lautite (CuAsS); hybrid DFT (HSE06) (remark: doubtful: it includes the strain energy of another functional's geometry); heat of formation: -0.25 eV/atom [experiment: formation enthalpy = -64.3 kJ/mol (at 298 K, by electromotive force measurements)]
orthorhombic Ba2C3 in Pnnm; vdW-DF3-opt1; heat of formation: -0.07 eV/atom
Na2Ni3Se4 in Fmmm; hybrid DFT (HSE06); heat of formation: -0.74 eV/atom
cubic CsNa2Sb in Fm-3m; RPA@r²SCAN; heat of formation: -0.52 eV/atom
MgBeSe2 in Cm; PET-OMAD-S (machine-learned potential); heat of formation: -0.97 eV/atom
orthorhombic ordered Zn0.25Hg0.75S in Amm2; DFT-PBEsol; heat of formation: -0.30 eV/atom
trigonal Cu2In3 in P-3m1; PBEsol+D3(BJ); heat of formation: 0.03 eV/atom
SiGe3Te4I4 in P1; r²SCAN+D3(BJ); heat of formation: -0.28 eV/atom